Within r²SCAN+rVV10, Bi8Se3 in No. 166 is found to have a G-modulus of 20 GPa and an E-modulus of 50 GPa. Ca2LaAgF8 in No. 139 was studied in r2SCAN, where its G-modulus equals 32 GPa and its E-modulus equals 85 GPa. Within r2SCAN, Sc2InO in No. 194 is found to have a G-modulus of 75 GPa and an E-modulus of 183 GPa. perovskite LaErO3 was studied in r2SCAN, where its G-modulus equals 72 GPa and its E-modulus equals 186 GPa. Within PBEsol, Sc2O in No. 141 is found to have a G-modulus of 69 GPa and an E-modulus of 174 GPa. LaAu2 in No. 191 (without spin polarization) was studied in r2SCAN, where its G-modulus equals 16.1 GPa and its E-modulus equals 45.5 GPa. cubic GeTe was studied in r2SCAN, where its G-modulus equals 46 GPa and its E-modulus equals 106 GPa. Experiment gives GeTe (R3m) a shear modulus of 20 GPa (resonant ultrasound spectroscopy at room temperature) and a Young's modulus of 50.9 GPa (resonant ultrasound spectroscopy at room temperature). Within r2SCAN, cubic perovskite CaSnO3 in No. 221 is found to have a G-modulus of 96 GPa and an E-modulus of 242 GPa. Measurements on CaSnO3 (Pnma) find a shear modulus of 88 GPa (powder, ultrasonic interferometry). Zr2AlSi in No. 38 was studied in r2SCAN, where its G-modulus equals 80 GPa and its E-modulus equals 199 GPa. Dy3Rh7Si4 in C2/m was studied in r2SCAN, where its G-modulus equals 77 GPa and its E-modulus equals 201 GPa. Within r2SCAN, YCu4Hg in No. 216 is found to have a G-modulus of 52 GPa and an E-modulus of 136 GPa. Within r2SCAN, Pb2OSe in No. 11 is found to have a G-modulus of 13 GPa and an E-modulus of 32 GPa. chalcopyrite BeGeAs2 was studied in r2SCAN, where its G-modulus equals 58 GPa and its E-modulus equals 140 GPa. Li11TiSb5 in No. 8 was studied in r2SCAN, where its G-modulus equals 24 GPa and its E-modulus equals 58 GPa. Within r2SCAN, MoRu3 in No. 187 is found to have a G-modulus of 151 GPa and an E-modulus of 391 GPa. CoF2 in P42/mnm was studied in r²SCAN+U, where its G-modulus equals 31 GPa and its E-modulus equals 86 GPa. Measurements on it find a shear modulus of 37.71 GPa (rutile, 298 K, Hill average from single-crystal elastic constants, ultrasonic pulse).